First-principles data

| compound | space group | theory | remark | result | expt. |
|---|---|---|---|---|---|
| Sr2ZrSnO6 | I4/m | MACE-MPA-0 (machine-learned potential) | without LO-TO splitting | highest-frequency Γ mode without LO–TO splitting 728 cm-1 | - |
| P4S5 | P21/m | rev-vdW-DF2 | - | average volume per atom 22 Å3/atom | volume 23.20 Å³/atom (diffraction) |